We ran B3LYP on triclinic CuWO4 in P-1 and found that its calculated direct gap Eg^dir is 3.66 eV.

We ran LC-ωPBE on wurtzite-stannite copper cadmium germanium sulfide in Pmn2₁ (on the r2SCAN structure) and found that its calculated direct gap Eg^dir is 6.49 eV. Measurements on it find a band gap of 2.05 eV (orthorhombic).

When cubic scandium oxide is calculated with HSEsol, the calculated direct gap Eg^dir is 5.69 eV. As measured, it has a band gap of 6.3 eV.

We ran PBE+D3 on tetragonal bismuth oxychloride and found that its calculated direct gap Eg^dir is 2.97 eV. In experiments on it, the smallest direct gap is 3.5 eV (298 K, optical absorption).

When Ba₂YGaTe₅ (barium yttrium gallium telluride) in Cmc2₁ (on the r2SCAN+rVV10 structure) is calculated with DD-r2SCANH, the calculated direct gap Eg^dir is 1.32 eV. In the lab, it shows a band gap of 1.08 eV (powder, diffuse reflectance).

When 2H-tin disulfide in P3̄m1 (on the r2SCAN+rVV10 structure) is calculated with HSE06 with spin-orbit coupling, the calculated direct gap Eg^dir is 2.74 eV. Experiment gives it a smallest direct gap of 2.88 eV (optical measurement).

We ran B3LYP on orthorhombic perovskite lanthanum gallate (on the r2SCAN structure) and found that its calculated direct gap Eg^dir is 5.78 eV. Measurements on it find a band gap of 4.4 eV.

When Ru₂Ge₃ (ruthenium germanide) in P4̄c2 is calculated with r2SCAN, the calculated direct gap Eg^dir is 0.44 eV. Measurements on Ru2Ge3 (P-4c2) find a band gap of 0.34 eV (tetragonal (high-temperature), high-temperature phase, from resistivity, resistivity vs temperature).

When Tl₂TeI₆ in P2₁/c is calculated with PBE0, the calculated direct gap Eg^dir is 3.12 eV. Experiment gives Tl2TeI6 (P21/c) an optical gap of 1.47 eV (optical).

When Bi₆Cu₃S₁₀I in Pnma (on the r2SCAN structure) is calculated with HLE17, the calculated direct gap Eg^dir is 1.08 eV.

We ran HSE06 with spin-orbit coupling on tetrapotassium hexaniobate in Pna2₁ (on the r2SCAN structure) and found that its calculated direct gap Eg^dir is 4.32 eV. As measured, it has a band gap of 3.4 eV (layered structure).

When goslarite (ZnSO₄·7H₂O) is calculated with revTPSS, the calculated direct gap Eg^dir is 5.10 eV.